DFT results

Within AM05, tetragonal intermetallic Hf<sub>2</sub>Co<sub>2</sub>Pt (space group P4/mbm) is found to have a mean atomic volume of 14.9 Å3/atom.
C5FeO5 (space group C2/c) (+1.2% biaxial strain in the (100) plane) was studied in PET-MAD-S 1.6+D3(BJ) (machine-learned potential), where its mean atomic volume equals 15.3 Å3/atom. As measured, unstrained C5FeO5 (C2/c) has a volume of 16.01 Å³/atom (diffraction).